First-principles data

Crystal	Symmetry	Case	Theory	Remark	Result	experimental value
ordered Si₀.₅Sn₀.₅	Ama2, orthorhombic	-	DFT-PBEsol	-	calculated E_gap 0.00 eV	-
Ca3Hf3Al2C2	P-4m2	+1% uniaxial strain along [110]	RPBE	-	volume per atom 21.3 Å3/atom	-
In₃AlNAs₃	P3m1, trigonal	-	HSE03	-	calculated E_gap 0.00 eV	-
Zr₄V₄W₃Re	C2/m, monoclinic	[100] axis strained uniaxially by -2%	AM05	-	volume per atom 16.9 Å3/atom	-
manganese telluride (MnTe)	I4̄m2, tetragonal	-	DFT-r2SCAN	-	volume per atom 31.3 Å3/atom	MnTe (P63/mmc): volume = 25.08 Å³/atom (diffraction)
monoclinic silver orthovanadate	-	-	MACE-MPA-0 (machine-learned potential)	-	volume per atom 15.7 Å3/atom	volume = 14.58 Å³/atom (100 K, diffraction)
rock-salt tantalum nitride	-	-	SCAN	-	mean Fermi velocity ⟨vF⟩ 10.70 10⁵ m/s	-
Al₂AsNO₈	P222, orthorhombic	-	SevenNet-0+D3(BJ) (machine-learned potential)	-	lowest zone-center optical phonon frequency (negative if imaginary) 61.66 cm-1	-
TaInF₅	Immm, orthorhombic	-	PBE+D3(BJ)	-	volume per atom 20.2 Å3/atom	-
Pb₂LaTaO₆	C2/m, monoclinic	-	DFT-PBE	doubtful: it includes the strain energy of another functional's geometry	formation energy -2.35 eV/atom	-
Ge₂As₂Te₅	P3̄m1, trigonal	under biaxial strain of -1.2% in the (0001) plane	rVV10	-	volume per atom 28.7 Å3/atom	-
orthorhombic lanthanum cuprate	-	-	SevenNet-l3i5 (machine-learned potential)	-	volume per atom 14.0 Å3/atom	volume = 13.58 Å³/atom (diffraction)
alpha-quartz silica	-	[0001] axis strained uniaxially by +1.2%	SevenNet-0+D3(BJ) (machine-learned potential)	-	energy relative to the unstrained structure 0.530 meV/atom; uniaxial tensile stress (negative in compression) 1.120 GPa	-
In5P3As2	R3m	-	DFT-PBEsol	-	volume per atom 26.4 Å3/atom	-
Ni2CuSn	P4/mmm	P4/mmm order with 33% unlike pairs	DFT-PBEsol	doubtful: it includes the strain energy of another functional's geometry	relative energy E_rel (reference: Fm3̄m ordering) 110.6 meV/atom	-
LuY	R3̄m, rhombohedral	-	SevenNet-l3i5 (machine-learned potential)	-	lowest zone-center optical phonon frequency (negative if imaginary) 57.75 cm-1	-